Simulation summary

LuRu3B2 [P6/mmm], -1.5% biaxial strain in the (0001) plane; r2SCAN; DOS near E_F (about ±0.2 eV) 0.585 states/eV per atom; E(ε) − E(0) 9.464 meV/atom; avg. in-plane stress (+ = tension) -7.800 GPa
L12 FeNi3 [No. 221]; PBE; DOS near E_F (about ±0.2 eV) 0.736 states/eV per atom; average Fermi velocity 3.001 10⁵ m/s; spin polarization near E_F -57.94 %; largest single-site spin moment (m_max) 2.864 μB [lab value: ordered moment = 2.97 μB (for Fe, neutron diffraction)]
Ni2Pd2Fe3Mn [No. 99]; PBE; DOS near E_F (about ±0.2 eV) 0.780 states/eV per atom; spin polarization near E_F -59.00 %; largest single-site spin moment (m_max) 3.540 μB
ScCo4Si [P-6m2], +2.4% biaxial strain in the (0001) plane; r2SCAN; DOS near E_F (about ±0.2 eV) 0.656 states/eV per atom; spin polarization near E_F -41.32 %; largest single-site spin moment (m_max) 1.849 μB
erbium disilicide [No. 191], [0001] axis strained uniaxially by -2%; PBEsol (remark: doubtful); DOS near E_F (about ±0.2 eV) 2.105 states/eV per atom; average Fermi velocity 1.026 10⁵ m/s; E(ε) − E(0) 1.879 meV/atom
AgAu [No. 194]; PBE+rVV10L; DOS near E_F (about ±0.2 eV) 0.281 states/eV per atom; average Fermi velocity 8.059 10⁵ m/s
GaMnNi2 [No. 225]; r2SCAN; DOS near E_F (about ±0.2 eV) 0.684 states/eV per atom; average Fermi velocity 4.282 10⁵ m/s; spin polarization near E_F -49.39 %; largest single-site spin moment (m_max) 3.597 μB [lab value: ordered moment = 3.86 μB (L2_1, for Mn)]
L10 PdCo; WC; DOS near E_F (about ±0.2 eV) 1.206 states/eV per atom; average Fermi velocity 3.305 10⁵ m/s; spin polarization near E_F -75.06 %; largest single-site spin moment (m_max) 1.910 μB [lab value: PdCo (alloy, Fm-3m): ordered moment = 2 μB (for Co, neutron diffuse scattering)]
NaCl-type mercury(II) selenide; PBEsol; DOS near E_F (about ±0.2 eV) 0.515 states/eV per atom; average Fermi velocity 6.902 10⁵ m/s; energy difference ΔE with respect to the P3121 phase 0.16 meV/atom
In4NP2Sb [No. 115]; revTPSS (remark: doubtful); DOS near E_F (about ±0.2 eV) 0.073 states/eV per atom
hexagonal InNi2 [No. 194]; optB88-vdW; DOS near E_F (about ±0.2 eV) 0.725 states/eV per atom
β-Sn [I41/amd]; PBEsol; DOS near E_F (about ±0.2 eV) 0.467 states/eV per atom; average Fermi velocity 12.93 10⁵ m/s
PtAl [R-3m]; PBEsol; DOS near E_F (about ±0.2 eV) 0.265 states/eV per atom; average Fermi velocity 9.828 10⁵ m/s
tantalum(IV) oxide [No. 225], at 6 GPa; PBEsol; DOS near E_F (about ±0.2 eV) 1.329 states/eV per atom; average Fermi velocity 1.955 10⁵ m/s
BaZrAl8 [C2/m]; r2SCAN; DOS near E_F (about ±0.2 eV) 0.344 states/eV per atom
L12 Co3Nb, (001)-plane biaxial strain: -2%; PBE; DOS near E_F (about ±0.2 eV) 1.031 states/eV per atom; average Fermi velocity 2.547 10⁵ m/s; E(ε) − E(0) 12.26 meV/atom; avg. in-plane stress (+ = tension) -8.121 GPa
Nb3Ru2N5 [No. 166]; PBEsol; DOS near E_F (about ±0.2 eV) 0.328 states/eV per atom
CoFeMn2 [No. 99], +1.5% biaxial strain in (110), no Poisson relaxation; PW91; DOS near E_F (about ±0.2 eV) 0.899 states/eV per atom; average Fermi velocity 1.940 10⁵ m/s; spin polarization near E_F 56.42 %; largest single-site spin moment (m_max) 2.663 μB
Cu3Se2 [P-421m]; PBE; DOS near E_F (about ±0.2 eV) 0.832 states/eV per atom
Cd4SSe3 [P4/mmm]; LDA; DOS near E_F (about ±0.2 eV) 0.283 states/eV per atom
NbN [Fm-3m]; r2SCAN; DOS near E_F (about ±0.2 eV) 0.474 states/eV per atom; average Fermi velocity 8.501 10⁵ m/s; relative energy E_rel vs. the WC-type polymorph 227.2 meV/atom
VTaBe2C2 [No. 187], (10-10)-plane biaxial strain: +1.5%; r2SCAN; DOS near E_F (about ±0.2 eV) 0.466 states/eV per atom
TiZrNbN3 [No. 156]; LAK; DOS near E_F (about ±0.2 eV) 0.381 states/eV per atom
PtFeSb [No. 189]; AM05; DOS near E_F (about ±0.2 eV) 1.321 states/eV per atom; spin polarization near E_F -63.25 %; largest single-site spin moment (m_max) 2.646 μB
NbHfCl6 [No. 225]; SCAN; DOS near E_F (about ±0.2 eV) 0.692 states/eV per atom
ordered In0.6Ga0.4Sb [No. 160], -3% biaxial strain in (0001), no Poisson relaxation; LDA; DOS near E_F (about ±0.2 eV) 0.025 states/eV per atom; E(ε) − E(0) 22.27 meV/atom; avg. in-plane stress (+ = tension) -4.074 GPa
PtZnAl4 [I422]; r2SCAN; DOS near E_F (about ±0.2 eV) 0.331 states/eV per atom
Co2PI [No. 166]; LDA; DOS near E_F (about ±0.2 eV) 0.722 states/eV per atom; average Fermi velocity 2.606 10⁵ m/s
Nb2CSi [R-3m]; LDA; DOS near E_F (about ±0.2 eV) 0.672 states/eV per atom; average Fermi velocity 4.905 10⁵ m/s
gray antimony (Sb), -1.5% biaxial strain in (0001), no Poisson relaxation; PBEsol (remark: doubtful); DOS near E_F (about ±0.2 eV) 0.110 states/eV per atom
TaZrHfO6 [No. 156], under +3.38% shear between [11-20] and [0001]; PBE; DOS near E_F (about ±0.2 eV) 0.664 states/eV per atom; E(ε) − E(0) 4.281 meV/atom; shear stress τ 3.979 GPa
Ga4Pd4ZrSr [No. 99], (001)-plane biaxial strain: -4.5%; r2SCAN; DOS near E_F (about ±0.2 eV) 0.603 states/eV per atom